First-principles data

[r²SCAN] BaGaBO3F2 (space group P-62c, #190): volume = 12.4 Å³ per atom; vs expt.: BaGaBO3F2 (P63/m): volume = 12.54 Å³/atom (diffraction)
[LDA] Bi2STe2 (space group R3m, #160): volume = 29.8 Å³ per atom; vs expt.: Bi2STe2 (R-3m): volume = 32.29 Å³/atom (diffraction)
[r²SCAN+D3(BJ)] ZrSnS3Se (space group P3m1, #156), (0001) in-plane biaxial strain of -0.75%: strain normal to the (0001) plane = 0.456 %
[GFN1-xTB (tight binding)] ordered Si0.5Ge0.5 (space group Pmma, #51), (001) in-plane biaxial strain of -1%: volume = 22.9 Å³ per atom
[AM05] HfTi4N5 (space group R-3m): calculated band gap = 0.00 eV
[r²SCAN] CaGe2 (space group P63mc) (remark: doubtful: it includes the strain energy of another functional's geometry): formation energy = -0.54 eV per atom
[HSE06@PBE] ordered AlSe0.25S0.75 (space group P3m1, #156): calculated band gap = 2.05 eV
[SevenNet-l3i5 (machine-learned potential)] ordered Sn0.5Ge0.5Se (space group R-3m, #166): volume = 25.4 Å³ per atom
[r²SCAN] Li3Ag (space group Fm-3m, #225) (remark: without LO-TO splitting): highest zone-center phonon = 359 cm⁻¹
[HSE06@PBE] Sn3N4 (tin(IV) nitride) (space group P31c, #159): calculated band gap = 1.42 eV; vs expt.: Sn3N4 (γ, spinel, Fd-3m): band gap = 1.6 eV (direct, approximate)
[MACE-MPA-0 (machine-learned potential)] Fe3Mn (space group Pm-3m, #221) (remark: without LO-TO splitting): highest zone-center phonon = 162 cm⁻¹
[LDA] ordered Sc0.5In0.5N (space group C2/m, #12), uniaxial strain ε = -0.8% along [001]: calculated band gap = 1.12 eV